- C29H23OP in Cc, No. 9, under 0.5 GPa: PET-OMAD-S+D3(BJ) (machine-learned potential) average volume per atom 9.3 Å³ per atom [expt.: C29H23OP (Cc) at ambient pressure: volume = 10.57 Å³/atom (273 K, diffraction)]
- ZnSiO3 in Ibam, -2% uniaxial strain along [001]: PBEsol average volume per atom 14.0 Å³ per atom [expt.: unstrained ZnSiO3 (C2/c): volume = 11.05 Å³/atom (diffraction)]
- beta-Mn2V2O7, (001) in-plane biaxial strain of -0.8%: r²SCAN average volume per atom 12.3 Å³ per atom [expt.: unstrained Mn2V2O7 (C2/m): volume = 12.85 Å³/atom (diffraction)]
- As1 S1 in C2/c, No. 15, under 3 GPa: BEEF-vdW average volume per atom 23.3 Å³ per atom [expt.: As1 S1 (C2/c) at ambient pressure: volume = 25.38 Å³/atom (diffraction)]
- Ag7 Al1 in P-1, No. 2: PBEsol average volume per atom 16.5 Å³ per atom
- Zr2NiSbP in P63/mmc, +3.6% biaxial strain in the (0001) plane: PBEsol average volume per atom 18.4 Å³ per atom
- Cd1 Cu2 Sc4 Zn1 in R-3m, No. 166, (0001) in-plane biaxial strain of +1.5%: PET-OMat-S (machine-learned potential) average volume per atom 19.3 Å³ per atom
- Cl1 Na1 in R3m, No. 160: r²SCAN average volume per atom 29.0 Å³ per atom [expt.: Cl1 Na1 (Fm-3m): volume = 22.19 Å³/atom (diffraction)]
- Ru4Si3Ge in R3, -1.2% uniaxial strain along [1-100]: MACE-MPA-0 (machine-learned potential) average volume per atom 13.5 Å³ per atom
- corundum-type Mg4Ta2O9 in P-3c1, at 12 GPa: PBEsol average volume per atom 10.1 Å³ per atom [expt.: Mg4Ta2O9 (P-3c1) at ambient pressure: volume = 10.82 Å³/atom (diffraction)]
- Fe4 Re1 V1 in F-43m, No. 216: SevenNet-0 (machine-learned potential) average volume per atom 11.2 Å³ per atom
- I4 Mg1 Na2 in Cmmm, No. 65: r²SCAN average volume per atom 36.2 Å³ per atom
- Cd4 Hg1 Se3 Te2 in Cm, No. 8, (100) in-plane biaxial strain of +1.5%: Stillinger-Weber (force field) average volume per atom 30.8 Å³ per atom
- In6 N2 P1 Sb3 in Cm, No. 8: N12 average volume per atom 26.1 Å³ per atom
- Ga8 La1 Sr1 in C2/m, No. 12, (001) in-plane biaxial strain of +1%: PBEsol average volume per atom 20.7 Å³ per atom
- W4Mo3 in I4/mmm, +2% uniaxial strain along [110]: r²SCAN average volume per atom 16.0 Å³ per atom